crystal	symmetry	case	method	remark	result	experiment
ZrBr2	P63/mmc, hexagonal	-	r²SCAN+rVV10	-	static εr 9.9	-
PtHfSe2S2	R-3m	-	r²SCAN+D4	-	enthalpy of formation -1.13 eV atom⁻¹	-
Be2TiO4	P21212, orthorhombic	-	r2SCAN meta-GGA	-	density ρ 3.52 g/cm3; decomposition energy (negative if stable) 94 meV atom⁻¹; E_coh 6.41 eV atom⁻¹	-
I-Cu2MoS4	I-42m, tetragonal	-	HSE06 hybrid DFT	-	calculated VBM–CBM gap 1.91 eV	-
SrS4	C2, monoclinic	-	r2SCAN meta-GGA	-	volume 27.0 Å^3/atom	-
Pa5Bi3Sb	P63/mcm, hexagonal	-	r²SCAN+rVV10	the magnetic order is undecided	total magnetic moment per atom 0.00 Bohr magnetons per atom	-
YAlO3	R-3c, rhombohedral	-	r2SCAN meta-GGA	-	enthalpy of formation -3.61 eV atom⁻¹	YAlO3 (perovskite, Pnma): formation enthalpy -1813.4 kJ/mol, or -3.7589 eV/atom (298 K)
SmMnSbO	P4/nmm, tetragonal	-	r2SCAN meta-GGA	4f moments left out	total magnetic moment per atom 0.00 Bohr magnetons per atom	-
CaMoN2	P63/mmc	-	r2SCAN meta-GGA	-	ε_inf 13.11; lowest optical phonon frequency at Γ 118 1/cm; wavenumber of the highest vibrational mode at the Brillouin zone center with TO–LO splitting 776 1/cm	-
HgNbS2	Pmc21	-	r²SCAN+rVV10	-	energy width ΔE of the transparent range above the lowest plasmon resonance 0.00 eV; bandwidth of hyperbolic dispersion 0.63 eV; CIE 1976 a,b chroma 13; L* colour parameter 59; colour coordinate a* -3; yellowness (b*) -13	-
ZnInGaSe4	I-4, tetragonal	-	G0W0@r²SCAN	-	min. Eg^dir (G0W0, r2SCAN start) 2.29 eV; r2SCAN-based G0W0 direct–fundamental gap difference 0.00 eV	-
chalcopyrite CuGaTe2	I-42d	temperature: 300	Boltzmann equation in PET-OMAD (on a structure that the potential relaxed and DFT didn't)	-	phonon mean free path at 50% cumulative lattice thermal conductivity at 300 K (BTE, machine-learning potential) 182.7 nm	-
KNa2BP2	C2/m, monoclinic	-	a fit to the RPA's screening (on r²SCAN's bands)	-	screening wavenumber 1.09 Å⁻¹	-
YCuS2	P3m1, trigonal	-	r²SCAN+rVV10	-	pressure dependence of the mean index of refraction d⟨n⟩/dP 12.07 10⁻³ per GPa; maximum stress-optic coefficient 29.1 per TPa; maximum M2 (longitudinal acoustic mode) 14.22 10⁻¹⁵ s³/kg; highest value of the Brillouin figure n⁷p²/(ρv) 1444 10⁻⁹ m² s/kg	-
LiSrP	P-6m2, hexagonal	-	r²SCAN+rVV10	-	total magnetic moment per atom 0.00 Bohr magnetons per atom	-
Ga2Sb2Te5	R3m, rhombohedral	-	HSE06 hybrid DFT	-	calculated VBM–CBM gap 0.66 eV	-
Mg6TiAlB4	P-6m2, hexagonal	-	r2SCAN meta-GGA	-	density ρ 2.44 g/cm3; decomposition energy (negative if stable) 53 meV atom⁻¹; E_coh 3.88 eV atom⁻¹; electronic density of states at the Fermi level N(EF) 0.30 per eV per atom	-
La3ScSb3Te2	P63/mcm, hexagonal	-	r²SCAN+rVV10	-	spin polarization of the current (negative for minority spin) 0.0 %; RMS Fermi velocity vF,rms 6.10 10⁵ m/s; min. plasma freq. over all directions 1.29 eV; bulk resistivity times mean free path, ρ0λ 43.6 10⁻¹⁶ Ω m²; best-axis resistivity scaling figure of merit ρ0 × λ 18.3 10⁻¹⁶ Ω m²; resistivity × electron MFP, worst axis 140.6 10⁻¹⁶ Ω m²	-
BaCuSi2As3	P21/m	-	r²SCAN+rVV10	-	hole effective mass in the heaviest direction 3.18 m₀; separation ΔE between the top valence band and the next lower band at the hole band edge 0.84 eV; smallest splitting between the lowest and next conduction bands near the conduction band minimum 0.62 eV; closest approach in energy of the top valence band to the next lower band around the VBM 0.47 eV; heavier-carrier mean m* 0.62 m₀; contrast between the preferred directions of electrons and holes 10.4	-
K2MoCl6	I4/mmm, tetragonal	-	r²SCAN+rVV10	-	enthalpy of formation -1.75 eV atom⁻¹	K2MoCl6 (Fm-3m): formation enthalpy -1475 kJ/mol, or -1.699 eV/atom (single crystal, 298 K)
Cd3(BO3)2	C2/m, monoclinic	-	r2SCAN meta-GGA	-	volume 12.2 Å^3/atom	Cd3(BO3)2 (Pnnm): volume 11.70 Å³/atom (290 K, diffraction)
GeF3	P21/m, monoclinic	-	PBE0	-	calculated VBM–CBM gap 6.55 eV	-
Ca3AsBr3	Pm-3m, cubic	-	HSE06+D3	-	calculated VBM–CBM gap 2.43 eV	-
YBiO2Cl2	P4/nmm, tetragonal	-	r²SCAN+D4	-	lowest optical phonon frequency at Γ 29 1/cm; wavenumber of the highest vibrational mode at the Brillouin zone center with TO–LO splitting 563 1/cm; minimum principal static dielectric constant εs,min 10.74	-
KGeTe	Cmcm, orthorhombic	-	r²SCAN, for the best-conducting or the mean polarisation	-	interband onset energy (interband ε₂ = 1, best-conducting or average polarisation) 0.74 eV; lowest plasmon energy for the electric field along the most conductive direction or averaged over directions 2.81 eV	-
CuNbSe2	P63mc, hexagonal	-	r2SCAN meta-GGA	-	volume 18.9 Å^3/atom	-
BiSBr	P3m1, trigonal	-	r²SCAN+D4	-	volume 30.2 Å^3/atom	BiSBr (Pnma): volume 26.00 Å³/atom (diffraction)
RbNa3Mg4F12	R32, rhombohedral	-	r2SCAN meta-GGA	-	density ρ 3.34 g/cm3; E_coh 4.56 eV atom⁻¹	-
GeS2	P42/nmc, tetragonal	gap: HSE06, wavelength: 589, thickness: 500	an independent-particle absorption spectrum (r²SCAN, shifted to HSE06's gap)	-	calculated blueshift of the optical absorption onset from the electronic band gap 0.39 eV; real part of the complex refractive index at 589 nm 2.45; 589 nm birefringence 0.025	GeS2 (amorphous): refractive index 2.2 (at 589 nm)
Ag2PtBr6	P-3	-	r²SCAN+rVV10	-	calculated VBM–CBM gap 0.70 eV	-
LiSCN	C2/m, monoclinic	-	r2SCAN meta-GGA	-	total magnetic moment per atom 0.00 Bohr magnetons per atom	-
double perovskite Cs2NaScCl6	Fm-3m, cubic	start: r²SCAN	GW (G0W0@r²SCAN)	-	calculated VBM–CBM gap 7.42 eV	-